Simulation summary

Within vdW-DF, the MnZn$_{3}$ (0001) surface (P6$_{3}$/mmc, hexagonal) (d$_{slab}$ = 6.5 Å) is found to have a magnetic moment of 0.95 μB/atom.
Within PBEsol, a (001) film of NiO (about 8 Å thick, with Zn for the outermost Ni) is found to have an average DOS within approximately ±0.2 eV of the Fermi level of 0.182 states/eV per atom, an electron spin polarization in an energy window around E$_{F}$ of -8.50 % and a largest single-site spin moment (m$_{max}$) of 1.463 Bohr magnetons.
Within PBEsol, Zr$_{4}$Co$_{4}$BiSb$_{3}$ (P-43m, cubic) is found to have an electron effective mass of 1.65 m0.
PtSeTe (P3m1, trigonal) was studied in r2SCAN+D3(BJ)-ATM, where its average DOS within approximately ±0.2 eV of the Fermi level equals 0.276 states/eV per atom.
Within PBEsol, germanium on the nitrogen site (next to 1 Ga and 3 In) in InGaAlN$_{3}$ (P3m1, trigonal) (sublattice concentration 1/18) (remark: doubtful: the moment doesn't fit the electron count, so bands are partly filled on this k-mesh) is found to have a total spin magnetic moment of the cell of 0.625 Bohr magnetons and a largest single-site spin moment (m$_{max}$) of 0.120 Bohr magnetons.
Within PBE, Ru (Fm-3m, cubic) is found to have an atomic volume of 13.7 Å^3/atom. When Ru (P63/mmc) is measured, the volume is 13.57 Å³/atom (diffraction).
The (10-10) surface of cadmoselite (CdSe) (d$_{slab}$ = 7.5 Å) was studied in HSE06@PBE, where its calculated E$_{g}$ equals 2.13 eV. When bulk CdSe (hexagonal, P63mc) is measured, the band gap is 1.7 eV.
Zn3CdO4 (P-43m) was studied in HSE06, where its calculated E$_{g}$ equals 1.83 eV. In experiments on Zn3CdO4 (alloy, P63mc), the band gap is 2.46 eV (film, near-band-edge luminescence).
AgAu (P4/mmm, tetragonal) was studied in PBEsol, where its bulk modulus K equals 147 GPa.
the tetragonal YC$_{2}$ (100) surface (I4/mmm, tetragonal) (d$_{slab}$ = 3.6 Å) was studied in r2SCAN, where its vacuum work function equals 3.45 eV.
the CaF$_{2}$ (010) surface (Pmc2$_{1}$, orthorhombic) (d$_{slab}$ = 8.3 Å) was studied in r2SCAN, where its calculated E$_{g}$ equals 6.38 eV. Experiment gives bulk CaF2 (fluorite, Fm-3m) a band gap of 12.0 eV.
Phosphorus on the sulfur site (site 1 of 5) in Hf$_{3}$S$_{5}$Se (P3m1, trigonal) (sublattice concentration 1/20) was studied in PBE (remark: doubtful: it includes the strain energy of another functional's geometry), where its substitutional energy equals 2.35 eV.
Within PET-OMAD-S (machine-learned potential), ordered In$_{0.6}$Ga$_{0.4}$As (Cm, monoclinic) is found to have a frequency of the lowest Γ-point optical mode (negative values denote imaginary frequencies) of 46.75 cm^-1.
the SnS$_{2}$ (001) surface (Fd-3m, cubic) (d$_{slab}$ = 5.2 Å) was studied in revTPSS, where its electron affinity (EA) equals 4.42 eV. As measured, SnS2 (2H polytype, hexagonal layered, P-3m1) has an electron affinity of 4.16 eV (single crystal, (001) face, 300 K, IPES and XPS secondary electron cut-off).
chalcopyrite CuGaS$_{2}$ (I-42d, tetragonal) was studied in PBEsol, where its ΔH$_{f}$ equals -0.62 eV per atom.
Li2GeSe3 (Cc) was studied in PBE, where its ΔH$_{f}$ equals -0.79 eV per atom.
ordered Ge$_{0.5}$Sn$_{0.5}$HfO$_{4}$ (P-4m2, tetragonal) was studied in PBEsol, where its atomic volume equals 27.1 Å^3/atom.
Selenium on the fluorine site (site 3 of 3) in InBF$_{4}$ (Pnma, orthorhombic) (sublattice concentration 1/16) was studied in r2SCAN, where its calculated largest E$_{g}$ near the Fermi energy equals 1.861 eV and its calculated gap between the highest occupied and lowest unoccupied levels equals 0.000 eV.
Within PBEsol, L12 Co$_{3}$Pt is found to have an a-axis length of 3.603 Å, a theoretical density of 13.20 g/cm³, a mean nearest-neighbor separation of 2.548 Å and a min. internuclear distance of 2.548 Å. When Co3Pt (Pm-3m) is measured, a = 3.664 Å.
A neutral magnesium antisite on the tin site (6-fold site) in Mg$_{2}$Sn$_{2}$As$_{3}$ (R3m, rhombohedral) (28-atom host supercell, chemical potentials taken from the elemental phases) was studied in PBEsol (remark: doubtful: it includes the strain energy of another functional's geometry), where its formation energy E$_{f}$ equals -0.72 eV.
the CoNiGeSi (010) surface (P2$_{1}$/m, monoclinic) (d$_{slab}$ = 4.9 Å) was studied in PBE, where its mean nearest-neighbor separation equals 2.256 Å, its extent of the slab's atomic coordinates along the surface normal equals 3.293 Å and its min. internuclear distance equals 2.214 Å.
the SrNiO$_{2}$ (001) surface (Cmcm, orthorhombic) (d$_{slab}$ = 3.7 Å) was studied in PBEsol, where its vacuum work function equals 3.35 eV.
Within HSE06@PBE, an atomically thin sheet of 3R-MoS$_{2}$ (R3m, rhombohedral) (1L nanosheet) is found to have a calculated minimum direct energy gap of 2.204 eV.
A neutral phosphorus vacancy defect (site 1 of 2) in Fe$_{2}$P (P-62m, hexagonal) (27-site supercell) was studied in PBEsol, where its average displacement of first-nearest-neighbor atoms away from the defect site equals -0.042 Å and its maximum host-atom displacement Δr$_{max}$ equals 0.651 Å.
Within GLLB-SC, CdTe (P3m1, trigonal) is found to have a calculated largest E$_{g}$ near the Fermi energy of 1.504 eV and a calculated gap between the highest occupied and lowest unoccupied levels of 1.504 eV. As measured, CdTe (F-43m) has a band gap of 1.44 eV.
Within r2SCAN+rVV10, the (100) surface of AuIn2 (P4/nmm) (3.5 Å film) is found to have an average DOS within approximately ±0.2 eV of the Fermi level of 0.385 states/eV per atom.
Within SevenNet-l3i5 (machine-learned potential), NbMoB$_{4}$ (P6/mmm, hexagonal) is found to have a bulk modulus K of 292 GPa.
An atomically thin sheet of Mo$_{3}$TeSe$_{5}$ was studied in PBEsol (remark: doubtful), where its E$_{vac}$ − E$_{VBM}$ equals 5.10 eV.
the lonsdaleite Si (0001) surface (d$_{slab}$ = 6.4 Å, hydrogen termination) was studied in PBE, where its z$_{max}$ − z$_{min}$ of the non-H nuclei in the slab equals 3.918 Å and its shortest distance between non-H atoms equals 2.353 Å.
Within PBEsol, the ordered Cd$_{0.2}$Zn$_{0.8}$Te (100) surface (I-4m2, tetragonal) (d$_{slab}$ = 8.9 Å) is found to have an electron affinity (EA) of 3.71 eV.
A (001)-oriented slab of SrTe (thickness ≈ 13 Å, Ca substituted for the outermost Sr) was studied in HSE06@PBE, where its calculated minimum direct energy gap equals 2.716 eV.
PbSnSTe (R3m, rhombohedral) was studied in PET-OMat-S (machine-learned potential), where its C$_{44}$ equals 11.65 GPa, its ν$_{VRH}$ equals 0.336, its polycrystalline longitudinal sound velocity equals 2.747 km/s, its polycrystalline shear wave velocity equals 1.364 km/s and its Θ$_{D}$ (elastic) equals 146.7 K.